Simulation summary

## alpha-germanium nitride, Pd atom occupying a Ge lattice site (PdGe)
the study of a defect (r²SCAN, along one configuration coordinate) results
full width at half height of the defect luminescence band at 300 K: 0.54 eV
Huang–Rhys parameter S of the defect center: 10.9

## strontium tin oxide (Sr3Sn2O7) [Cmcm]
r2SCAN meta-GGA results
average volume per atom: 14.2 Å³/atom
lab value: volume 14.12 Å³/atom (diffraction)

## barium chromate [I41/a]
r²SCAN+rVV10 results
average volume per atom: 15.4 Å³/atom
lab value: BaCrO4 (Pnma): volume 15.38 Å³/atom (diffraction)

## AgBiTe [C2/m], compare: mixture
RPBE results
GGA-RPBE atomic volume: 52.32 Å³/atom
RPBE enthalpy of formation ΔH_f at 0 K: -0.079 eV per atom